- zirconium indium nitride Zr3InN (Pm-3m), -3% strain along [001], no Poisson relaxation: HSE03 computed energy gap 0.0 eV
- CaCu2Al intermetallic (R-3m): HSE06 hybrid DFT computed energy gap 0.0 eV
- WSSe (P-6m2), (0001) in-plane biaxial strain of +1%: optB88-vdW computed energy gap 0.5 eV; vs measured: WSSe (P3m1): optical gap = 1.84 eV (film, 1 layer, photoluminescence band centre)
- vanadium hafnium tantalum sulfide VHfTaS6 (R3), in the VHfTaSe6 lattice: v2-sregTM computed energy gap 0.0 eV
- C26H17F2NO4 (P-1), under 4 GPa: HSE06+D3(BJ) (remark: doubtful: the cell isn't fully relaxed) computed energy gap 3.6 eV
- C14H24Si2 (C2/m): evGW0@r2SCAN computed energy gap 7.7 eV
- zinc hafnium nitride ZnHfN2 (I41/amd): GLLB-SC computed energy gap 1.9 eV
- CdBi2S4 (R-3m): vdW-DF-cx computed energy gap 0.9 eV